First-principles data

According to PBEsol+SOC, an As-for-Cu substitution (As$_\text{Cu}$) in delafossite LaCuO$_2$ (1 in 8) (remark: doubtful: differences from other cells or methods may come from unequal k-meshes, smearings or other settings) has a largest spin moment on one atom of 0.584 μB.

According to DFT (LDA), a Ge-for-As substitution (Ge$_\text{As}$) in rhombohedral BaTa$_2$As$_2$O$_{11}$ (R$\bar{3}$m) (25% Ge) (remark: doubtful: the cell's symmetry or starting geometry may have kept it from a lower structure) has a largest spin moment on one atom of 0.307 μB.

At the DFT (LDA) level, an ultrathin sheet of Cu$_2$MoCl$_6$ shows a largest spin moment on one atom of 1.963 μB.

According to PBEsol+U, rhombohedral Ba$_6$Ni$_5$O$_{15}$ (R32) has a largest spin moment on one atom of 1.770 μB.

According to LMBJ, Li2MnF5 (C2/c) has a largest spin moment on one atom of 3.660 μB.

According to HSEsol, the (100) surface of K2CuVS4 (Fddd) (6.7 Å film) has a largest spin moment on one atom of 2.046 μB.

According to LDA+U, a Nb-for-vanadium substitution (Nb$_\text{V}$) in monoclinic SrVSi$_2$O$_7$ (P2$_1$/m) (1 in 4) has a largest spin moment on one atom of 1.041 μB.

At the hybrid DFT (HSE06) level, orthorhombic Ni$_2$BiSbO$_8$ (Imm2) shows a largest spin moment on one atom of 1.128 μB.

According to DFT (r2SCAN), the (111) surface of VPd3 (Pm-3m) (4.4 Å film) has a largest spin moment on one atom of 2.041 μB.

At the r2SCAN+D3(BJ) level, monoclinic Ba$_2$OsHO$_6$ (Cm) (remark: not the ground state) shows a largest spin moment on one atom of 0.434 μB.

At the PBEsol+SOC level, a Si-for-As substitution (Si$_\text{As}$) in tetragonal ordered RbSr$_{0.5}$Ca$_{0.5}$As (P$\bar{4}$m2) (1 in 8) (remark: doubtful: differences from other cells or methods may come from unequal k-meshes, smearings or other settings) shows a largest spin moment on one atom of 0.188 μB.

At the HISS level, a (010)-oriented surface of monoclinic Cs$_4$RhO$_4$ (C2/m) (13.2 Å film) shows a largest spin moment on one atom of 1.617 μB.

At the PBEsol+U level, wolframite-type NiMoO$_4$ (remark: not the ground state) shows a largest spin moment on one atom of 1.675 μB. Experimentally, NiMoO4 (C2/m) has an ordered moment of 1.45 μB (for Ni, 1.5 K, neutron powder diffraction).

At the hybrid DFT (HSE06) level, a (11$\bar{2}$0)-oriented surface of rhombohedral MgLa$_2$VO$_6$ (R$\bar{3}$) (11.1 Å film) (remark: doubtful: the result may have an error that comes from the set-up or the analysis) shows a largest spin moment on one atom of 0.814 μB.

According to r2SCAN+rVV10, a (010)-oriented surface of orthorhombic ZnVO$_3$ (Cmcm) (10.2 Å film) has a largest spin moment on one atom of 0.787 μB.

According to hybrid DFT (HSE06), a neutral S vacancy (next to 3 In and 1 Sn) in MnSnIn4S8 (R3m) (28-atom cell) (remark: not the ground state) has a largest spin moment on one atom of 4.271 μB.

According to HLE16, a neutral In vacancy (V$_\text{In}$) (site 2 of 2) in monoclinic ordered Sc$_{0.625}$In$_{0.25}$Ga$_{0.125}$N (Cm) (32-atom cell) has a largest spin moment on one atom of 0.412 μB.

At the hybrid DFT (HSE06) level, a (100)-oriented surface of monoclinic BaVAs$_2$O$_8$ (C2/m) (4.1 Å film) shows a largest spin moment on one atom of 0.579 μB.

According to r2SCAN+D3(BJ), I substituting for Te (site 1 of 3) in TiPt2Se3Te3 (P3m1) (1 in 12) (remark: doubtful) has a largest spin moment on one atom of 0.564 μB.

According to DFT-PBEsol, thortveitite-type Mn2P2O7 (C2/m) (remark: not the ground state) has a largest spin moment on one atom of 4.302 μB.

According to DFT-PBEsol, a Si atom occupying an Al lattice site in CePd2Al3 (P6/mmm, No. 191) (doped with 5.56% silicon) has a largest spin moment on one atom of 0.334 μB.

According to DFT-PBEsol, a (111)-oriented surface of cubic Tl$_2$ReCl$_6$ (Fm$\bar{3}$m) (5.6 Å film) (remark: not the ground state) has a largest spin moment on one atom of 1.877 μB.

According to PBE0, an In-for-Zn substitution (In$_\text{Zn}$) in rhombohedral ordered Zn$_{0.5}$Cd$_{0.5}$Te (R3m) (1 in 7) has a largest spin moment on one atom of 0.136 μB.

According to EV93, monoclinic YMo$_2$W$_2$Cu$_3$O$_{12}$ (C2/m) (remark: doubtful: differences from other cells or methods may come from unequal k-meshes, smearings or other settings) has a largest spin moment on one atom of 1.933 μB.